compound	symmetry	system	measured	method	remark	atomic volume [Å³ per atom]
B2 cobalt aluminide	-	+2% (111) biaxial strain	-	LDA	-	11.2
β-cristobalite silica	I-42d	-0.8% (001) biaxial strain	unstrained SiO2 (P3221): volume 12.57 Å³/atom (diffraction)	r²SCAN	-	14.8
Sc2YAlN4	P4mm	-	-	HSE06	-	11.7
AlBAsSb	Pmm2	-	-	PBEsol	-	20.6
HfMgAl2	P4/mmm	-	-	PET-OMat-S (machine-learned potential)	-	18.2
Zr2TiAu	P42/mmc	-	-	PET-MAD-S 1.6 (machine-learned potential)	-	19.6
MnFe2Ni	I4/mmm	-	-	r²SCAN	doubtful: it relaxed to a cell whose proportions differ from the given one's by over 8%	12.1
CsRbCaCl4	I4mm	-	-	LDA	-	31.3
TaRuNiAl	F-43m	-	-	PET-OMat-S (machine-learned potential)	-	14.3
Ti3VAl2C2	P3m1	-	-	PET-OMat-S (machine-learned potential)	-	13.5
TiAlO3	R-3	-	-	r²SCAN+D3(BJ)-ATM	-	9.5
MoPt2-type VPt2	Immm	-	volume 14.39 Å³/atom (diffraction)	rev-vdW-DF2	-	14.5
barium cyanamide	R-3m	-0.5% (0001) biaxial strain	-	r²SCAN	-	20.3
Ca2ZnSnN	P4/mmm	-	-	PBEsol	-	19.9
BaTaO3	Pm-3m	-	-	GAM	-	14.2
Ga2AlP2As	P-3m1	at a pressure of 6 GPa	-	LDA	-	16.0
Ti5Pd	P4/mmm	-	-	HSE06	-	16.7
Ba2Pt2Zn	R-3m	-	-	SevenNet-0 (machine-learned potential)	-	36.5
CB4Cl6O	R3m	at a pressure of 1.5 GPa	CB4Cl6O (R3m) at ambient pressure: volume 22.69 Å³/atom (292 K, diffraction)	HSE06+D3(BJ)	-	19.3
In4NPAs2	R3m	-2% [1-100] uniaxial strain	-	HISS	-	23.6
CaGeF6	R-3m	-	-	vdW-DF2	-	12.3
TaZrCrRu	P4mm	-	-	MACE-MPA-0 (machine-learned potential)	-	16.2
GaAl3P2As2	Amm2	at a pressure of 2 GPa	-	TM	-	20.9
InGa3As3N	Pm	+3.6% [001] uniaxial strain	-	PET-MAD-S 1.6 (machine-learned potential)	-	21.1
BaPdAs2	Cmcm	-	-	HSE06	-	23.3
lead tetrachloride	C2/c	at a pressure of 1.5 GPa	PbCl4 (C2/c) at ambient pressure: volume 30.40 Å³/atom (150 K, diffraction)	HSE06+D3(BJ)	-	26.8
LiAg	Fd-3m	-	LiAg (Pm-3m): volume 15.90 Å³/atom (diffraction)	PET-OMAD-S (machine-learned potential)	-	16.0
BaZnTe2O7	Ama2	-3% biaxial strain in the (001) plane	unstrained BaZnTe2O7 (Ama2): volume 14.12 Å³/atom (296 K, diffraction)	r²SCAN	-	13.6
In2GaAlAs4	Pmm2	-	-	PBEsol	-	25.4
LaCo3Al2	P6/mmm	-	-	r²SCAN	doubtful	16.2
ordered Sc0.5In0.5N	R-3m	-0.75% (0001) biaxial strain	-	PET-OMAD-S (machine-learned potential)	-	11.7
InGaSe2I2	Cm	-	-	rVV10	-	33.5